Computed values

Task: estimate the r²SCAN result for MoV₂O₈ [Cmm2, no. 35] (-1% biaxial strain in the (001) plane).
Answer: lattice constant a 3.605 Å, cell parameter along the b axis 18.95 Å, ρ 3.737 g/cm^3, ⟨d_NN⟩ 1.712 Å and maximum first-shell V–neighbour separation r_max 1.997 Å
As measured, MoV2O8 (Cmm2) has a = 3.62, b = 19.4, c = 4.13 Å (diffraction, on the paper's own axes).